At the hybrid DFT (HSE06) level, NiLaSi2 (#166) shows a lowest zone-center optical phonon frequency (negative if imaginary) of 139.7 1/cm.
According to DFT-PBEsol, In3Nb2HfTi6 (#65) (-1.2% isotropic strain within the (001) plane) has an atomic volume of 18 A^3/atom.
According to PET-OMat-S (machine-learned potential), Al4N3P (#8) (shear strain of +2.25% between the [010] and [100] directions) has a lowest zone-center optical phonon frequency (negative if imaginary) of 151.3 1/cm.
According to DFT-PBEsol, MgZn4Se2Te3 (R3m) (+2% uniaxial strain along [1-100]) (remark: without LO-TO splitting) has a maximum zone-center phonon frequency (no LO-TO splitting) of 298 1/cm.
According to HSEsol, K2RbP (#225) has a computed bandgap energy of 1.6 eV.
At the DFT-PBEsol level, Cu2Mg2Sr3As4 (#164) shows a formation energy per atom of -0.9 eV atom⁻¹.
At the PET-OMat-S+D3(BJ) (machine-learned potential) level, BiF3 (#63) shows an atomic volume of 14 A^3/atom. As measured, BiF3 (Fm-3m) has a volume of 12.09 Å³/atom (295 K, diffraction).
According to BEEF-vdW, Ti2AlN (R3m) (remark: doubtful: it includes the strain energy of another functional's geometry) has a total energy with respect to the P63/mmc structure of 24.42 meV atom⁻¹.
According to PET-OMat-S (machine-learned potential), ZnCuLa2N (#123) has a VRH shear modulus G of 36.70 GPa, a modulus of elasticity (Hill average) of 94.72 GPa, a stiffness matrix element C11 of 132.6 GPa, a stiffness matrix element C12 of 37.36 GPa, a stiffness matrix element C13 of 52.72 GPa and a stiffness matrix element C33 of 128.0 GPa.
According to DFT (r2SCAN), InAlGa2P2Bi2 (#38) has an atomic volume of 27 A^3/atom.
At the r2SCAN+rVV10 level, PbCaCl2I2 (#2) shows a harmonic average of the effective mass of holes over crystal directions of 1.405 m₀, a VRH shear modulus G of 5.03 GPa, a modulus of elasticity (Hill average) of 13.47 GPa, a Poisson's ratio ν_H in the Hill approximation of 0.339 and a polycrystalline P-wave velocity of 2.155 km s⁻¹.
According to hybrid DFT (HSE06), BiIr4Hf4Sb3 (#215) has an electron effective mass of 0.18 m₀.
According to hybrid DFT (HSE06), Bi2AuGa (#160) (P = 3 GPa) has a computed bandgap energy of 0.0 eV.
At the DFT (r2SCAN) level, CdZnSnSe4 (I-4) (+1% biaxial strain in the (001) plane) shows an atomic volume of 28 A^3/atom.
According to MACE-MPA-0+D3(BJ) (machine-learned potential), GaSc2N3 (#139) (+1% isotropic strain within the (001) plane) has an atomic volume of 11 A^3/atom.
At the DFT (r2SCAN) level, CaLu2AlO (P4/mmm) shows a ρλ product along [001] of 20.87 10⁻¹⁶ Ω m².
According to DFT (r2SCAN), Nb2SrCa3O9 (#164) has an electron effective mass of 0.74 m₀.
At the r2SCAN+SOC level, TlCaSbCl6 (#149) shows an electron effective mass of 1.20 m₀.
At the hybrid DFT (HSE06) level, Al4Ga3Ca (#123) (keeping the SrGa3Al4 lattice) shows a computed bandgap energy of 0.0 eV.
At the DFT (r2SCAN) level, Al3GaAs3Sb (#156) (-1.2% isotropic strain within the (0001) plane) shows a strain energy E_s of 3.527 meV atom⁻¹ and an average in-plane stress (σ_xx + σ_yy)/2 (tensile > 0) of -1.967 GPa.
According to HSE06+D3(BJ), Pb2ZnMgBr8 (#12) ([010] axis strained by -4.5%, remaining dimensions unchanged) has a computed bandgap energy of 3.1 eV.
According to hybrid DFT (HSE06), Al3Ni2Pt (#123) has a lowest zone-center optical phonon frequency (negative if imaginary) of 85.63 1/cm.
At the DFT-PBEsol level, In4C3 (#166) shows an atomic volume of 17 A^3/atom.
According to hybrid DFT (HSE06), IrZrLiGe (#216) has a computed bandgap energy of 2.3 eV.
According to DFT-PBEsol, GaAl2Cd3Sb3Te3 (#8) (remark: doubtful) has a static ε_r of 14.
According to DFT (r2SCAN), ordered Cs0.25K0.75H (#139) (+1.6% isotropic strain within the (001) plane) has a strain energy E_s of 1.218 meV atom⁻¹ and an average in-plane stress (σ_xx + σ_yy)/2 (tensile > 0) of 0.458 GPa.
According to AFQMC, Ga2CuAsS2 (#119) has a cohesive energy of 3.693 eV atom⁻¹.
According to hybrid DFT (HSE06), GaIrMg (#107) (remark: without LO-TO splitting) has a maximum zone-center phonon frequency (no LO-TO splitting) of 329 1/cm.
According to rMS-RPBEl, Ti2NiB2 (P4/mbm) has an atomic volume of 10 A^3/atom.
According to PET-OMat-S (machine-learned potential), Zn4SrSi3 (#123) (remark: without LO-TO splitting) has a maximum zone-center phonon frequency (no LO-TO splitting) of 390 1/cm.
According to DFT-PBEsol, BiPbO2Br (#107) has a formation energy per atom of -1.3 eV atom⁻¹.
At the LAK level, HfW2C3 (P-3m1) (on the lattice of HfNb2C3) shows a DOS within ~0.2 eV of E_F of 0.492 states/eV per atom.